{"compound": "VF2Cl2", "space_group": "P2/c", "system": "at 6 GPa", "method": "rVV10", "theoretical VBM–CBM gap [eV]": 0.00}
{"compound": "Zn3SO2", "space_group": "Pm, no. 6", "method": "HSE", "highest zone-center phonon frequency of the computed cell [1/cm]": 537.8, "excess enthalpy over a mechanical mixture of R3m ZnO and R3m ZnS [meV/atom]": 109.6}
{"compound": "Cu2CdSnSTe3", "space_group": "Cm, no. 8", "system": "pressure: 1 GPa", "method": "GGA-PBEsol", "atomic volume [Å³/atom]": 26.5}
{"compound": "PtLi2In", "space_group": "P4/mmm, no. 123", "system": "at the lattice parameters of PtAu2In", "method": "HISS", "theoretical VBM–CBM gap [eV]": 0.00}
{"compound": "NbMoSe3Te", "space_group": "P3m1, no. 156", "method": "rVV10", "stiffness matrix element C33 [GPa]": 55.87, "stiffness matrix element C44 [GPa]": 9.67, "Poisson's ratio (Voigt–Reuss–Hill average)": 0.283}
{"compound": "NaLi3ZrSe4", "space_group": "P-43m", "method": "WC", "remark": "without LO-TO splitting", "highest phonon wavenumber at q = 0 (without LO–TO splitting) [1/cm]": 417}
{"compound": "ordered Mg0.5Hg0.5S", "space_group": "R-3m, no. 166", "method": "PBEsol+D3(BJ)", "m_h* (harmonic average over directions) [m_0]": 0.873}
{"compound": "MoPdGeSi", "space_group": "Pmn21, no. 31", "method": "r²SCAN", "atomic volume [Å³/atom]": 15.2}
{"compound": "CaLa7Zn2", "space_group": "Amm2", "method": "r²SCAN", "density [g/cm^3]": 5.656, "avg. NN distance r_NN [Å]": 3.400, "lattice parameter along the a axis [Å]": 5.388, "unit cell dimension b [Å]": 5.397, "lattice parameter c [Å]": 23.09, "mean interatomic distance between calcium and its 12 nearest neighbouring atoms [Å]": 3.823}
{"compound": "CoSi2", "space_group": "I4/mcm", "system": "at 4.5 GPa", "method": "PET-OMAD-S (machine-learned potential)", "remark": "without LO-TO splitting", "highest phonon wavenumber at q = 0 (without LO–TO splitting) [1/cm]": 443}
{"compound": "wurtzite AlAs", "system": "pressure: 1 GPa", "method": "GGA-PBEsol", "remark": "without LO-TO splitting", "highest phonon wavenumber at q = 0 (without LO–TO splitting) [1/cm]": 363, "experiment": "AlAs (zinc blende, F-43m) at ambient pressure: highest zone-centre phonon 363 cm⁻¹ (Raman)"}
{"compound": "ZnMoN2", "space_group": "P63/mmc, no. 194", "system": "+1.5% equibiaxial strain in (10-10), other strain components zero", "method": "r²SCAN", "remark": "without LO-TO splitting", "highest phonon wavenumber at q = 0 (without LO–TO splitting) [1/cm]": 712}
{"compound": "LiNbO3-type MgTiO3", "space_group": "R3c, no. 161", "system": "-1% equibiaxial strain in (10-10)", "method": "MACE-MPA-0 (machine-learned potential)", "strain-induced change in total energy [meV/atom]": 1.839, "average in-plane stress (tensile positive) [GPa]": -2.813}
{"compound": "Ti6NbMoGe4", "space_group": "C2/m, no. 12", "method": "r²SCAN", "ΔH_f [eV/atom]": -0.54}
{"compound": "Ba3Sr3As4P2", "space_group": "P-62m, no. 189", "method": "r²SCAN", "m_h* (harmonic average over directions) [m_0]": 0.683}
{"compound": "ZnSiN2", "space_group": "R-3m, no. 166", "method": "GGA-PBEsol", "θ_D from the mean sound velocity [K]": 749.6}
{"compound": "CsRbTe", "space_group": "P4/nmm", "method": "PET-MAD-S 1.6 (machine-learned potential)", "G_H [GPa]": 6.23, "VRH-averaged elastic modulus E [GPa]": 15.85, "stiffness matrix element C11 [GPa]": 19.58, "stiffness matrix element C12 [GPa]": 8.07, "stiffness matrix element C13 [GPa]": 6.93, "stiffness matrix element C33 [GPa]": 21.50}
{"compound": "GaAsSiTe", "space_group": "P3m1", "method": "PBEsol0", "theoretical minimum vertical band gap [eV]": 1.361}
{"compound": "ordered In0.4Al0.6P0.8As0.2", "space_group": "Imm2, no. 44", "method": "GGA-PBEsol", "polycrystalline transverse sound velocity [km/s]": 3.217, "θ_D from the mean sound velocity [K]": 377.0}
{"compound": "In2Ga2TeSeS2", "space_group": "Cm", "method": "HSE06+D3(BJ)", "ΔH_f [eV/atom]": -0.60}
{"compound": "Ba2La2Ag2SeS5", "space_group": "Cm", "method": "r²SCAN", "atomic volume [Å³/atom]": 27.2}
{"compound": "Ga2SbBi", "space_group": "I-42d, no. 122", "system": "at the lattice parameters of Al2SbBi", "method": "r²SCAN", "softest optical mode frequency at q = 0 (negative if unstable) [1/cm]": 45.14}
{"compound": "ordered Al0.75Ga0.25P0.5Sb0.5", "space_group": "C2, no. 5", "method": "DFT-LDA", "theoretical VBM–CBM gap [eV]": 1.11}
{"compound": "Cu2Co2PtNi", "space_group": "P4/mmm, no. 123", "method": "EAM (force field)", "remark": "without LO-TO splitting", "highest phonon wavenumber at q = 0 (without LO–TO splitting) [1/cm]": 287}